Task: estimate the HSE06 result for Si substituting for Pd in delta-Pd2Al3 (P-3m1) (1 in 18).
Answer: DOS near EF (about ±0.4 eV) 0.178 states/eV per atom

Q: What does MACE-MPA-0 (machine-learned potential) give for KGeO6I(11-20) (P312) (10.1 Å thick film)?
A: The surface energy per unit area is 0.7 J m⁻².

Task: estimate the r²SCAN+rVV10 result for LiRaFeF6(11-20) (P312) (10.6 Å thick film) (remark: doubtful: it includes the strain energy of another functional's geometry).
Answer: surface energy per unit area 0.6 J m⁻²

Task: estimate the PBEsol result for Y2AuIn8 (Cmmm).
Answer: a-axis lattice constant 6.630 Å, b 6.642 Å and cell length c 11.87 Å

Task: estimate the PBEsol result for La3ScZn4 (P4/mmm).
Answer: volume per atom 23 Å^3/atom

Q: What does PBEsol give for the point defect Pt_Co (12-fold site) in Co2Al5 (P6_3/mmc) (1/8 substitution)?
A: The ΔE_sub is -0.8 eV.

Task: estimate the r2SCAN result for a (100) film of PdAuSn6Sb2 (about 12 Å thick (on the ordered crystal's own axes)).
Answer: work function Φ 4.2 eV

Task: estimate the HSE06 result for the point defect Ag_Pt in Hf5Co2Pt (Fmmm) (1/4 substitution).
Answer: ΔE_sub 2.3 eV

Task: estimate the SevenNet-0 (machine-learned potential) result for Ni4In6BiSb (Amm2).
Answer: transverse sound velocity vt of the polycrystalline aggregate 1.047 km/s and Debye temperature derived from elastic moduli 131.7 K

Task: estimate the PBEsol result for the point defect V_Si⁰ (site 1 of 2) in LuSi2NbO8 (I-4) (60-atom supercell).
Answer: total magnetization of the cell 4 μ_B and largest local magnetic moment (spin contribution) 0.582 μ_B

Q: What does HSE06 give for MgLa2MnO6(11-20) (R-3) (11.0 Å thick film)?
A: The average nearest-neighbor distance is 1.978 Å, the separation of the film's two opposite outermost atomic planes is 10.17 Å and the shortest interatomic distance is 1.770 Å.

Q: What does PBEsol give for Nb4W3 (C2/m)?
A: The a-axis lattice constant is 7.857 Å, the b is 4.542 Å, the cell length c is 7.009 Å, the mass density is 13.21 g/cm³, the average nearest-neighbor distance is 2.748 Å and the average nearest-neighbor distance around Nb (CN = 8) is 2.791 Å.

Task: estimate the r2SCAN result for Mn substituting for In in zinc-blende InAs (F-43m) (12.5% Mn).
Answer: total magnetization of the cell 4 μ_B and largest local magnetic moment (spin contribution) 4.099 μ_B

Task: estimate the LDA result for Cu2InSn(001) (Pmmn) (14.2 Å thick film).
Answer: DOS near EF (about ±0.2 eV) 0.384 states/eV per atom

Task: estimate the BEEF-vdW result for a (101)-oriented slab of PtTe (approximately 14 Å thick).
Answer: DOS near EF (about ±0.2 eV) 0.107 states/eV per atom

Q: What does HSE06 give for Co2Pt(110) (I4/mmm) (7.4 Å thick film) (remark: doubtful: it includes the strain energy of another functional's geometry)?
A: The surface energy per unit area is 1.7 J m⁻².

Q: What does LDA give for the point defect Cd_Ga in Mg5GaSn (P4/mmm) (1/8 substitution) (remark: doubtful: it includes the strain energy of another functional's geometry)?
A: The ΔE_sub is 0.4 eV.

Q: What does r2SCAN give for L12 UAl3(111) (12.2 Å thick film) (remark: not the ground state; doubtful)?
A: The magnetic moment is 0.7 μB/atom.

Q: What does HSE06 give for LaNiSb(11-20) (P6_3/mmc) (6.5 Å thick film) (remark: doubtful: this k-mesh is coarse for a metal)?
A: The electron affinity χ is 3.5 eV.

Task: estimate the r2SCAN result for Nb substituting for Zr in ZrNi4P2 (P42/mnm) (1 in 4) (remark: doubtful: the average over energy may be far from the value at the Fermi level itself, and can even change the other way).
Answer: DOS near EF (about ±0.4 eV) 0.681 states/eV per atom

Task: estimate the LDA result for Y2Cu2Te (P-6m2).
Answer: DOS near EF (about ±0.4 eV) 0.647 states/eV per atom

Q: What does MEAM (force field) give for NiCu8 (I4/mmm)?
A: The lowest zone-centre optic mode frequency (negative when imaginary) is 136.3 cm^-1.

When AuZn (Pm-3m) is measured, the volume is 15.58 Å³/atom (diffraction).
Q: What does r2SCAN give for AuZn (P2_13)?
A: The volume per atom is 16 Å^3/atom.

Task: estimate the r2SCAN result for Sc3Rh2Pt (P4/mmm).
Answer: theoretical band gap Eg 0.0 eV

Task: estimate the PET-OMat-S (machine-learned potential) result for Mo2CoNiGe2 (Pmc2_1).
Answer: shear modulus (VRH average) 89.17 GPa, Young's modulus E in the Hill approximation 234.1 GPa, highest zone-center phonon frequency of the computed cell 304.6 cm^-1, ΔE_mix vs. Pnma MoCoGe and Pnma MoNiGe 3.462 meV atom⁻¹, νH 0.313 and longitudinal sound speed in the polycrystalline material 5.932 km/s

Task: estimate the rev-vdW-DF2 result for a neutral Te-on-Sb antisite (site 4 of 5) in BiSb5Se2Te7 (P3m1) (45-atom cell).
Answer: theoretical E_gap (HOMO-LUMO) 0.000 eV

Task: estimate the HISS result for the (11-20) surface of MgPb3S4 (R-3m) (10.1 Å film).
Answer: theoretical band gap Eg 1.2 eV

Q: What does r2SCAN give for Ti substituting for Nb (12-fold site) in Nb5As4 (I4/m) (1 in 15)?
A: The a-axis lattice constant is 9.871 Å, the cell length c is 3.475 Å, the ⟨d⟩ from the doped site to its 12 NNs is 2.861 Å and the ΔV_atom/V_atom is -0.209 %.

Q: What does PBEsol give for a (110)-oriented slab of Ir2CoZn (about 8 Å thick, with iron in place of the outermost cobalt)?
A: The work function Φ is 5.1 eV.

Q: What does HSE06 give for the point defect Ga_V in tetragonal LaVO4 (1/6 substitution)?
A: The ΔE_sub is 9.2 eV.

Task: estimate the r²SCAN+rVV10 result for the point defect V_H⁰ (site 2 of 2) in Na5H4F (R-3m) (40-atom supercell).
Answer: total magnetization of the cell 1 μ_B and largest local magnetic moment (spin contribution) 0.021 μ_B

Task: estimate the rVV10 result for the point defect Ba_i⁰ in BaHAt (P4/nmm) (supercell size: 24 atoms, reference: pure elements) (remark: doubtful: it includes the strain energy of another functional's geometry).
Answer: energy of formation 4.3 eV